Calculated properties

HSE06 gives Al2GeSe (I-42d) a theoretical min. direct gap of 1.99 eV and a bandgap calculated with spin–orbit coupling (SOC) of 1.79 eV.

In experiments on V2ZnO6 (C2/m), the smallest direct gap is 2.6 eV (powder, diffuse reflectance). r²SCAN+U gives columbite-type V2ZnO6 a theoretical min. direct gap of 2.51 eV.

HSE06 predicts that NbNdCa2O6 (Pc) (remark: 4f levels left out) has a theoretical min. direct gap of 5.38 eV.

HSE06 gives InGeTe3 (P-31m) a theoretical min. direct gap of 1.30 eV and a bandgap calculated with spin–orbit coupling (SOC) of 0.77 eV.

HSE06 gives Ca4Hf4O11 (Pm) a theoretical min. direct gap of 1.52 eV.

HSE06 predicts that dolomite-type SrMgC2O6 has a theoretical min. direct gap of 7.27 eV.

HSE06 predicts that ZrCa4N4 (P-1) has a theoretical min. direct gap of 2.25 eV.

HSE06 predicts that LiSrN (P42/mmc) has a theoretical min. direct gap of 1.74 eV.

HSE06 predicts that FeCoBi2O6 (R3) has a theoretical min. direct gap of 3.04 eV, a mass density of 8.92 g/cm³ and a signed distance to the hull of all other phases (positive above) of 86 meV atom⁻¹.

HSE06 gives Pr2PbSi2S8 (Cc) (remark: 4f levels left out) a theoretical min. direct gap of 3.26 eV and a bandgap calculated with spin–orbit coupling (SOC) of 2.94 eV.

HSE06 gives BaPo (Fm-3m) a theoretical min. direct gap of 2.59 eV.

HSE06 gives Sr3SiS4 (Pmmm) a theoretical min. direct gap of 1.85 eV.

HSE06 gives CdCu2GeTeSe3 (Cm) a theoretical min. direct gap of 0.79 eV and a bandgap calculated with spin–orbit coupling (SOC) of 0.67 eV.

r2SCAN gives Mg3ZnS4 (Pmn21) a theoretical min. direct gap of 3.77 eV.

HSE06 predicts that Lu2CuS2O14Te2 (P-1) has a theoretical min. direct gap of 4.41 eV and a bandgap calculated with spin–orbit coupling (SOC) of 4.39 eV.

HSE06 gives IrMnO4 (I41md) a theoretical min. direct gap of 1.54 eV.

HSE06 gives MnBaSe3 (C2/c) a theoretical min. direct gap of 0.22 eV.

HSE06 predicts that Ba3Nb2O18P4 (P-1) has a theoretical min. direct gap of 4.99 eV.

r²SCANh gives Rb4As2S5 (Cc) a theoretical min. direct gap of 3.15 eV, a bandgap calculated with spin–orbit coupling (SOC) of 3.03 eV, a mass density of 2.91 g/cm³ and a signed distance to the hull of all other phases (positive above) of 26 meV atom⁻¹.

r²SCAN+U gives Sr4BaO5 (R-3m) a theoretical min. direct gap of 3.27 eV.

r²SCANh gives Sr2MnZrO6 (Fm-3m) a theoretical min. direct gap of 3.28 eV, a mass density of 5.64 g/cm³ and a signed distance to the hull of all other phases (positive above) of -3 meV atom⁻¹.

HSE06 predicts that double perovskite La2LiSbO6 has a theoretical min. direct gap of 6.29 eV.

HSE06 gives KH2AsO4 (Fdd2) a theoretical min. direct gap of 6.08 eV.

When B6As (R-3m) is measured, the smallest direct gap is 3.46 eV (film, room-temperature spectroscopic ellipsometry). r2SCAN gives boron subarsenide (B6As) a theoretical min. direct gap of 2.97 eV.

HSE06 gives CuC6H10O4N2·2H2O (P21) a theoretical min. direct gap of 3.95 eV.

HSE06 gives La2Mn2O3Se2 (I4/mmm) a theoretical min. direct gap of 3.04 eV.

r²SCANh predicts that Ni4Bi3LaO12 (P1) has a theoretical min. direct gap of 0.99 eV, a mass density of 8.79 g/cm³ and a signed distance to the hull of all other phases (positive above) of 59 meV atom⁻¹.

As measured, Mn2BiO5 (Pbam) has a band gap of 1.2 eV (approximate value) and a density of 7.133 g/cm³ (pycnometry). HSE06 gives Mn2BiO5 (Pbam) a theoretical min. direct gap of 2.92 eV, a mass density of 7.14 g/cm³ and a signed distance to the hull of all other phases (positive above) of -61 meV atom⁻¹.

As measured, Ca(H2PO4)2·H2O (P-1) has a density of 2.22 g/cm³ (triclinic, 291 K, relative density). HSE06+D3 gives Ca(H2PO4)2·H2O (P-1) a theoretical min. direct gap of 7.59 eV, a mass density of 2.28 g/cm³ and a signed distance to the hull of all other phases (positive above) of -1 meV atom⁻¹.

r2SCAN gives SnNiMgO4 (Imma) a theoretical min. direct gap of 1.75 eV and a bandgap calculated with spin–orbit coupling (SOC) of 1.74 eV.

HSE06 predicts that Cd3TeS2 (Fdd2) has a theoretical min. direct gap of 1.63 eV, a mass density of 5.15 g/cm³ and a signed distance to the hull of all other phases (positive above) of 27 meV atom⁻¹.

HSE06 gives ZnCu2SiTeSe3 (Cm) a theoretical min. direct gap of 1.35 eV and a bandgap calculated with spin–orbit coupling (SOC) of 1.27 eV.